Simulation summary

| Compound | Symmetry | System | Theory | Remark | Result | measured |
|---|---|---|---|---|---|---|
| tetragonal Ti2C | I41/amd, tetragonal | - | DFT (PBEsol) | - | unit-cell edge length a 6.048 Å; c-axis lattice parameter 8.534 Å | - |
| triclinic Zr4TaNbW2C8 | P-1, triclinic | - | SevenNet-l3i5 (machine-learned potential) | - | compression modulus 280 GPa | - |
| monoclinic HfNbNO3 | P21, monoclinic | (100) surface plane, slab thickness = 9.9 Å | PBE0@PBE | - | calculated minimum direct band gap 4.810 eV | - |
| monoclinic MgZnCl4 | P2/m, monoclinic | isolated sheet, 1 monolayer | PBE+D3(BJ) | - | mean nearest-neighbour distance 2.483 Å; height difference Δz between the highest and lowest atoms 2.778 Å; unit-cell edge length a 3.584 Å; b lattice parameter 6.198 Å | - |
| orthorhombic Co2PtPd | Pmmm, orthorhombic | (110) surface plane, slab thickness = 8.7 Å | DFT (PBE) | - | net magnetic moment μ 1.15 Bohr magnetons per atom | - |
| hexagonal Mn2P | P-62m, hexagonal | B_P defect (site 1 of 2), with 16.7% boron | r2SCAN meta-GGA | - | electronic DOS in a window of about ±0.4 eV centered on the Fermi energy 0.512 states/eV per atom; spin polarisation near the Fermi level -55.60 %; net magnetic moment of the simulation cell (spin only) 33.11 μB; largest local magnetic moment (spin contribution) 3.156 μB | - |
| orthorhombic TiNbGe4 | F222, orthorhombic | - | rev-vdW-DF2 | - | electronic DOS in a window of about ±0.4 eV centered on the Fermi energy 0.372 states/eV per atom | - |
| monoclinic HfI4 | P2/c, monoclinic | - | PBE+D3(BJ) | - | average distance from Hf to its 6 nearest neighbors 2.852 Å | - |
| trigonal HfZrSe3Te | P3m1, trigonal | Sb_Te defect, substitution level 1/4 | PET-MAD-S 1.6 (machine-learned potential) | doubtful: it includes the strain energy of another functional's geometry | substitution energy 1.61 eV | - |
| GaAs | - | (110) surface plane, slab thickness = 10.1 Å | DFT (PBEsol) | - | electron affinity 4.26 eV | electron affinity = 4.07 eV (single crystal, (110) face, photoelectric threshold minus gap) |
| spinel Co3O4 | - | V_Co^{×} defect (4-fold site), 28-site supercell, μ_O at the O-rich limit | vdW-DF | not the ground state; doubtful: it includes the strain energy of another functional's geometry | formation energy -1.40 eV | - |
| orthorhombic Mo3Al | Immm, orthorhombic | (010) surface plane, slab thickness = 6.6 Å | r2SCAN meta-GGA | doubtful: it includes the strain energy of another functional's geometry | surface energy σ 2.61 J/m^2 | - |
| 6R-TaS2 | R3m | sheet, 4 layers | PBE+D3(BJ) | - | cleavage energy 0.67 J/m^2 | - |
| Li3LaBi2 | - | thin (10-10)-oriented layer, approx. thickness 12 Å, In instead of the outermost Li | PBE+D3 | - | electronic DOS in a window of about ±0.2 eV centered on the Fermi energy 0.353 states/eV per atom | - |
| cubic PdTeSe | P213, cubic | - | r2SCAN meta-GGA | - | electronic DOS in a window of about ±0.4 eV centered on the Fermi energy 0.531 states/eV per atom; PdSe2–PdTe2 mixing energy (Pa-3 endmembers as reference) -5.924 meV/atom | - |
| orthorhombic SnGeO4 | Cmmm, orthorhombic | Sb_Sn defect, substitution level 1/4 | DFT (PBEsol) | - | unit-cell edge length a 6.513 Å; b lattice parameter 6.567 Å; c-axis lattice parameter 3.077 Å; ⟨d_NN⟩ (dopant site, 6-fold coordination) 2.031 Å; lattice volume change on a per-atom basis 1.755 % | - |
| cubic ZnCuRh4O8 | F-43m, cubic | - | r²SCAN+rVV10 | - | electronic DOS in a window of about ±0.4 eV centered on the Fermi energy 0.376 states/eV per atom | - |
| tetragonal Ti2Ag | I4/mmm, tetragonal | Au_Ag defect, substitution level 1/9 | PET-OMAD-S (machine-learned potential) | - | substitution energy -0.91 eV | - |
| wurtzite AlP | - | (11-20) surface plane, slab thickness = 5.8 Å | DFT (PBEsol) | - | surface energy σ 0.97 J/m^2 | - |
| triclinic In3Ga2AlSb6 | P1, triclinic | Sn_In defect (site 1 of 3), substitution level 1/6 | DFT (PBEsol) | - | unit-cell edge length a 4.506 Å; b lattice parameter 7.772 Å; c-axis lattice parameter 11.85 Å; ⟨d_NN⟩ (dopant site, 4-fold coordination) 2.851 Å; lattice volume change on a per-atom basis 1.052 % | - |
| Ga5AlN6 | P31m | neutral Al interstitial, 36-atom cell | DFT (PBE) | - | net magnetic moment of the simulation cell (spin only) 0.926 μB; largest local magnetic moment (spin contribution) 0.184 μB | - |
| orthorhombic SrBr2 | Pnma, orthorhombic | - | PET-OMat-S (machine-learned potential) | - | average volume per atom 36.4 Å³/atom | volume = 37.65 Å³/atom (diffraction) |
| orthorhombic W3MoSe8 | Pmm2, orthorhombic | V_W^{×} defect (site 1 of 3), 24-atom supercell | DFT-LDA | doubtful | net magnetic moment of the simulation cell (spin only) 0.445 μB; largest local magnetic moment (spin contribution) 0.049 μB | - |
| AlGa3Te2SeS | - | isolated sheet | HSE06 hybrid DFT | doubtful: it includes the strain energy of another functional's geometry | enthalpy of mixing from the two-dimensional end members Al4Te2SeS and Ga4Te2SeS of the same structure type -23.85 meV/atom | - |
| orthorhombic AuGa | Pnma, orthorhombic | (001) surface plane, slab thickness = 6.3 Å | rVV10 | - | work function φ 4.20 eV | - |
| hcp Pb | - | - | DFT-LDA | - | average volume per atom 29.2 Å³/atom | volume = 29.31 Å³/atom (diffraction) |
| orthorhombic HfZrSi2O8 | C222, orthorhombic | - | DFT (PBE) | - | average volume per atom 11.6 Å³/atom | - |
| tetragonal ZrGeO4 | I41/a, tetragonal | (001) surface plane, slab thickness = 5.3 Å | DFT (PBEsol) | - | electron affinity 3.72 eV | - |
| rhombohedral MgNi4S8 | R-3m, rhombohedral | V_Ni^{×} defect (site 2 of 2), 26-atom supercell | DFT (PBE) | - | average outward displacement of the defect's nearest neighbors 0.034 Å; maximum host-atom displacement 0.121 Å | - |
| Zn3Al5 | P2/m | - | DFT-LDA | doubtful: the k-mesh, or the interpolation on it, may be too coarse | electronic DOS in a window of about ±0.4 eV centered on the Fermi energy 0.318 states/eV per atom | - |
| rhombohedral LaAlO3 | R-3c, rhombohedral | V_Al^{×} defect, 40-atom cell, chemical potentials of the pure elements | SevenNet-0 (machine-learned potential) | - | formation energy 11.29 eV | - |
| trigonal SnSTe | P3m1, trigonal | isolated sheet, 3-layer | DFT-LDA | - | electronic DOS in a window of about ±0.2 eV centered on the Fermi energy 0.380 states/eV per atom | - |